compound & space group & system & functional & remark & volume per atom [Å3/atom] & measured \\
\hline
simple hexagonal Si & P6/mmm & - & PET-MAD-S 1.6 (machine-learned potential) & - & 15 & Si (Fd-3m): volume = 20.02 Å³/atom (diffraction) \\
LaIrSi (lanthanum iridium silicide) & P2$_{1}$3, cubic & at 0.5 GPa & OFR2 & - & 21 & LaIrSi (P213) at ambient pressure: volume = 21.47 Å³/atom (diffraction) \\
Ti3GaC & Pm-3m & -3% biaxial strain in the (001) plane & HSEsol+SOC & - & 13 & - \\
Co2NiCu2Al5 & Cm & - & PBEsol & - & 13 & - \\
Zn$_{4}$PbGeO$_{8}$ & C2/m, monoclinic & - & r2SCAN & - & 11 & - \\
intermetallic W$_{5}$Mo$_{3}$ & P4/mmm, tetragonal & - & AM05 & - & 16 & - \\
C11b niobium disilicide & - & - & vdW-DF-cx & - & 15 & NbSi2 (P6222): volume = 14.60 Å³/atom (diffraction) \\
intermetallic YbMn$_{2}$Ga$_{2}$ & I4/mmm, tetragonal & - & MACE-MPA-0 (machine-learned potential) & not the ground state & 18 & - \\
Ta$_{5}$NbC$_{2}$As$_{2}$ & Amm2, orthorhombic & - & PET-OMat-S (machine-learned potential) & - & 15 & - \\
MnZrO3 & R3c & - & rigid-ion Morse (force field) & - & 12 & - \\
intermetallic Mg$_{2}$Ga & P$\bar{6}$2c, hexagonal & at 2 GPa & PET-OMat-S (machine-learned potential) & doubtful & 19 & Mg2Ga (P-62c) at ambient pressure: volume = 20.15 Å³/atom (diffraction) \\
Ta$_{3}$V$_{2}$CN$_{4}$ & P3m1, trigonal & - & rVV10 & - & 10 & - \\
Ga5N2PSb2 & R3m & - & PBEsol & - & 19 & - \\
C$_{6}$H$_{4}$Br$_{2}$O$_{2}$Se & Pc, monoclinic & at 1 GPa & CHGNet 0.3.0+D3(BJ) (machine-learned potential) & - & 13 & C6H4Br2O2Se (Pc) at ambient pressure: volume = 13.96 Å³/atom (120 K, diffraction) \\
Sc$_{3}$SiS$_{2}$ & Immm, orthorhombic & - & HSE06 & - & 19 & - \\
BaRu2SiP & I4mm & -3% uniaxial strain along [001] & OFR2 & - & 19 & - \\
intermetallic AgInSn & F$\bar{4}$3m, cubic & - & r2SCAN & - & 25 & - \\
MoFe2Pt3 & P4/mmm & -2.4% biaxial strain in the (001) plane & EAM (force field) & - & 14 & - \\
V4ZrS10 & P-3m1 & -3% biaxial strain in the (0001) plane & rev-vdW-DF2 & - & 17 & - \\
intermetallic CoPd$_{3}$ & Pmmn, orthorhombic & - & SevenNet-l3i5 (machine-learned potential) & - & 15 & - \\
CuOCl & Pna2$_{1}$, orthorhombic & - & SevenNet-l3i5+D3(BJ) (machine-learned potential) & - & 17 & - \\
intermetallic NbRu$_{8}$ & I4/mmm, tetragonal & - & r2SCAN & - & 14 & - \\
Pb$_{2}$SnS$_{3}$ (lead tin sulfide) & Pmmn, orthorhombic & - & PET-OMAD-S (machine-learned potential) & - & 25 & - \\
BaMoAsO6 & P-31c & - & r2SCAN & - & 15 & - \\
beta-elemental tin & I4$_{1}$/amd, tetragonal & - & PBEsol & - & 27 & volume = 27.06 Å³/atom (298 K, diffraction) \\
intermetallic MnNi$_{7}$ & Fm$\bar{3}$m, cubic & at 8 GPa & PBEsol & - & 10 & - \\
intermetallic Hf$_{2}$FeCu$_{3}$Al$_{2}$ & P3m1, trigonal & - & r2SCAN & - & 15 & - \\
BaCo$_{4}$InO$_{7}$ (barium cobalt indium oxide) & F$\bar{4}$3m, cubic & - & r2SCAN & - & 13 & - \\
LaInSeTe & R3m & - & HSE06 & - & 35 & - \\
CsRbReO$_{4}$ (cesium rubidium rhenium oxide) & I$\bar{4}$, tetragonal & - & PBEsol & - & 29 & - \\
AgAu$_{3}$Sb (silver gold antimonide) & C2/c, monoclinic & - & PBEsol & - & 18 & - \\
Ga$_{6}$AsP$_{5}$ & R3, rhombohedral & - & PBEsol & - & 20 & - \\